Simulation summary

Within r²SCAN+rVV10, BiK3S4 (I-43m) is found to have a volume per atom of 28.2 Å3/atom.

Within r2SCAN, NiPb3Pt (P-3m1) (non-spin-polarized) is found to have a volume per atom of 22.8 Å3/atom.

Within r2SCAN, open-framework silicon (Si24) is found to have a volume per atom of 21.7 Å3/atom. In experiments on Si (Fd-3m), the volume is 20.02 Å³/atom (300 K, diffraction).

Within r²SCANh, Cu2MoO4 (I4_1/amd) is found to have a volume per atom of 14.6 Å3/atom.

Within r2SCAN, Al3CuNi2 (Cmmm) is found to have a volume per atom of 12.1 Å3/atom.

Within r2SCAN, CoNi3O6 (R3) is found to have a volume per atom of 8.8 Å3/atom.

Within HSE06, GaAsO4 (Imma) is found to have a volume per atom of 12.7 Å3/atom. As measured, GaAsO4 (P3121) has a volume of 13.63 Å³/atom (293 K, diffraction).

Within r²SCAN+rVV10, Ta2NiS6 (Cc) is found to have a volume per atom of 19.5 Å3/atom.

Within r2SCAN, LiSr2IrO6 (Cmc21) is found to have a volume per atom of 12.2 Å3/atom.

Within r2SCAN, C2InSbZr3 (R3m) is found to have a volume per atom of 17.8 Å3/atom.

CdZn7P16 (C2) was studied in r2SCAN, where its volume per atom equals 20.1 Å3/atom.

Within MS2, ReSi10W4 (I4/m) is found to have a volume per atom of 13.3 Å3/atom.

Within r2SCAN, Be4F16HgMg3 (P-4) is found to have a volume per atom of 9.6 Å3/atom.

AsLaSeSr3Te2 (R3m) was studied in r²SCAN+rVV10, where its volume per atom equals 33.3 Å3/atom.

GdMg2Mo6NaO16 (P3m1) was studied in r²SCAN+U, where its volume per atom equals 11.7 Å3/atom.

Within r2SCAN, Nb4MoGe3 (I4/mcm) is found to have a volume per atom of 16.3 Å3/atom.

Within r²SCAN+rVV10, KGd2YO4I2 (P4/mmm) is found to have a volume per atom of 21.4 Å3/atom.

CuO6Sr3 (P2_1/c) was studied in r²SCAN+U, where its volume per atom equals 14.6 Å3/atom.

Ge2Mn3 (R-3m) was studied in r2SCAN, where its volume per atom equals 15.1 Å3/atom.

Within r2SCAN, Cu31O16 (R-3m) is found to have a volume per atom of 12.8 Å3/atom.

Au11C16PtTa3Ti17 (P3m1) was studied in r2SCAN, where its volume per atom equals 12.8 Å3/atom.

AgGaK3Mg4S9Se3Y3 (P3) was studied in r2SCAN, where its volume per atom equals 25.1 Å3/atom.

In8S7Se15W7 (P-3) was studied in r2SCAN, where its volume per atom equals 25.9 Å3/atom.

Within r²SCAN+rVV10, AcO (P-3m1) is found to have a volume per atom of 23.1 Å3/atom.